Q: What does PET-OMAD-S+D3(BJ) (machine-learned potential) give for a sheet of Pd2Se3 in Cmcm (3 layers)?
A: The energy of cleavage is 0.75 J/m^2.

Q: What does r2SCAN+rVV10 give for a neutral Ag vacancy (10-fold site) in Ag6ZnSn2 in #71 (27-atom supercell)?
A: The electronic density of states near the Fermi level (within about 0.4 eV) is 0.338 states/eV per atom.

Task: estimate the r2SCAN+rVV10 result for Sr3CoC3N3 in P63/m.
Answer: ΔEf -0.78 eV per atom

Q: What does r2SCAN+D3(BJ) give for WSTe in #44?
A: The reciprocal of the direction-averaged inverse hole effective mass is 1.121 mₑ.

Task: estimate the GGA-PBEsol result for La3As2S in #164.
Answer: incompressibility 77 GPa

Q: What does r2SCAN+D3(BJ) give for Hf replacing vanadium (site 1 of 2) in SrNb2V2O11 in #8 (substitution level 1/4) (remark: doubtful)?
A: The calculated largest energy gap near the Fermi level is 1.778 eV.
In the lab, undoped SrNb2V2O11 (Cm) shows a band gap of 2.01 eV (powder, UV-vis diffuse reflectance).

Task: estimate the optB88-vdW result for Li replacing Sn in SnSb2Te4 in #166 (substitution level 1/4) (remark: doubtful: it includes the strain energy of another functional's geometry).
Answer: substitution energy -0.88 eV

Task: estimate the PET-OMat-S (machine-learned potential) result for a neutral C vacancy (site 4 of 6) in PbSi2C3 in #156 (36-atom supercell, elemental reference states).
Answer: ΔEf 3.25 eV

Task: estimate the HSE06 result for the (10-10) surface of HgBi2 in P-3m1 (11.7 Å film).
Answer: E_vac − EF 4.23 eV

Task: estimate the rVV10 result for a freestanding sheet of Pt3TeS2Se3 in #8 (1L).
Answer: calculated lowest direct bandgap 1.200 eV

Task: estimate the HSE12 result for the BaLa2Se3(10-10) surface in #164 (7.5 Å thick).
Answer: E_vac − EF 3.36 eV

Q: What does r²SCAN give for Ca substituting for Sr in SrAgSi in P63/mmc (1 in 8)?
A: The substitution energy is 0.14 eV.

Task: estimate the r²SCAN result for the AgSn4Se5(1 0 0) surface in #87 (9.2 Å thick).
Answer: electronic density of states near the Fermi level (within about 0.2 eV) 0.302 states/eV per atom

Q: What does r²SCAN give for the Ti6Al2C(1 1 1) surface in #225 (18.9 Å thick) (remark: doubtful)?
A: The E_vac − EF is 4.23 eV.

Task: estimate the GGA-PBEsol result for Mg replacing Ni in 2H-BaNiO3 in #194 (substitution level 1/6).
Answer: net spin magnetic moment per cell 1.945 μ_B and largest atomic spin magnetic moment 0.222 μ_B

Task: estimate the r²SCAN result for Fe replacing Cu in PtAgCuAl3 in #25 (substitution level 1/4).
Answer: electronic density of states near the Fermi level (within about 0.4 eV) 0.396 states/eV per atom, spin polarization near the Fermi level -4.00 %, net spin magnetic moment per cell 1.896 μ_B and largest atomic spin magnetic moment 2.285 μ_B

Task: estimate the rVV10 result for As replacing Se (site 1 of 4) in Sn3Ge5Se5Te3 in #8 (substitution level 1/10).
Answer: substitution energy 1.40 eV

Q: What does r²SCAN give for a neutral As vacancy (site 1 of 2) in La5YAs6 in #12 (36-atom supercell)?
A: The electronic density of states near the Fermi level (within about 0.4 eV) is 0.246 states/eV per atom.

Task: estimate the r²SCAN result for a neutral Pt vacancy (10-fold site) in MoPt2Ge3 in Pmc21 (24-atom cell, from the pure elements).
Answer: ΔEf 1.61 eV

Q: What does MACE-MPA-0 (machine-learned potential) give for a neutral Ar interstitial in Sr2Rh5Zn5 in #47 (24-atom supercell, elemental reference states)?
A: The ΔEf is 0.12 eV.

Q: What does SevenNet-l3i5+D3(BJ) (machine-learned potential) give for Cl replacing O (site 2 of 4) in UI2O8 in #14 (substitution level 1/32)?
A: The substitution energy is 1.26 eV.

Q: What does GGA-PBEsol give for Hf3Zr3GaSb2 in #189?
A: The single-crystal elastic constant C33 is 169.7 GPa, the single-crystal elastic constant C44 is 77.72 GPa, the Poisson's ratio (Voigt–Reuss–Hill average) is 0.277, the longitudinal sound velocity vl (polycrystalline) is 4.670 km/s, the isotropic aggregate VS is 2.594 km/s and the ΘD (elastic) is 312.1 K.

Task: estimate the BEEF-vdW result for a neutral Ni vacancy in Fe5Pt2Ni in #55 (32-atom supercell).
Answer: electronic density of states near the Fermi level (within about 0.4 eV) 0.905 states/eV per atom, spin polarization near the Fermi level -53.25 %, net spin magnetic moment per cell 60.33 μ_B and largest atomic spin magnetic moment 2.825 μ_B

Q: What does WC give for HgGa2Se3Te in #1?
A: The calculated largest energy gap near the Fermi level is 0.865 eV and the calculated energy separation between the highest filled and lowest empty states is 0.865 eV.